First-principles data

IrP3O9 (space group Cc)
functional: HSE06
calculated band gap: 4.3 eV

Mg2Ta2V2O9 (space group P-3c1)
functional: HSE06
calculated band gap: 2.6 eV

HgP2 (space group P63/mmc)
functional: G0W0 with spin-orbit coupling
calculated band gap: 0.8 eV

magnesium selenate (space group Imma)
functional: G0W0 with spin-orbit coupling
calculated band gap: 6.8 eV

La8LuAgSi6O26 (space group P3)
functional: HSE06
calculated band gap: 5.7 eV

(NO2)B2F7 (space group C2)
functional: HSE06
calculated band gap: 6.2 eV

TiMo4Al3 (space group Im-3m)
functional: r2SCAN
calculated band gap: 0.0 eV

Al2Si7C7N2 (space group P3m1)
functional: HSE06
calculated band gap: 1.1 eV

MgPo (space group F-43m)
functional: HSE06
calculated band gap: 1.9 eV

LaSbO4 (space group P21/c)
functional: HSE06
calculated band gap: 4.2 eV

Y5Si3O12N (space group P21/m)
functional: HSE06
calculated band gap: 5.8 eV

potassium metagallate (space group Pna2_1)
functional: r2SCAN
calculated band gap: 3.8 eV

ScWO4 (space group C2/m)
functional: HSE06
calculated band gap: 1.9 eV

Cd2TiSnO6 (space group P2_1/c)
functional: HSEsol
calculated band gap: 4.0 eV

YMgScS4 (space group Imma)
functional: r2SCAN
calculated band gap: 2.1 eV

Ag2CdSiTe4 (space group Pmn2_1)
functional: HSE06
calculated band gap: 1.2 eV

tsumgallite (gallium oxyhydroxide)
functional: DD-r²SCANH with spin-orbit coupling
calculated band gap: 7.0 eV
experimental value: GaO(OH) (Pnma): band gap = 4.9 eV (nanostructure, UV-vis absorption)

nitrogen trifluoride (space group R-3)
functional: HSE06
calculated band gap: 9.2 eV

TlScSe2 (space group P6_3/mmc)
functional: HSE06
calculated band gap: 1.1 eV

Ba8O7 (space group Fm-3m)
functional: r²SCAN+rVV10
calculated band gap: 0.0 eV

AgGaTeS (space group I212121)
functional: HSE06
calculated band gap: 1.6 eV

cation-ordered orthorhombic zinc titanium nitride
functional: HSE06
calculated band gap: 3.5 eV

DyCu2Al2 (space group I4/mmm)
functional: PBEsol
remark: 4f levels left out
calculated band gap: 0.0 eV

Sr2ScVO6 (space group Fm-3m)
functional: HSE06
calculated band gap: 2.7 eV

TlCu3In6SiTe13 (space group P1)
functional: an optimally tuned hybrid with spin-orbit coupling
calculated band gap: 1.5 eV

CoTiN2 (space group I-42d)
functional: HSE06
calculated band gap: 1.7 eV

Nb4CP3 (space group P63/mmc)
functional: PBEsol
calculated band gap: 0.0 eV

PtSn3S8 (space group P-3m1)
functional: HSE06+D3
calculated band gap: 2.0 eV

Cs4Ge4O6SeS3 (space group R3m)
functional: HSE06
calculated band gap: 3.9 eV

MoOs3Si4 (space group R3)
functional: r2SCAN
calculated band gap: 0.0 eV

LiTaW2ON4 (space group P-6c2)
functional: HSE06
calculated band gap: 1.1 eV

Ti3GeO8 (space group C222)
functional: HSE06
calculated band gap: 4.0 eV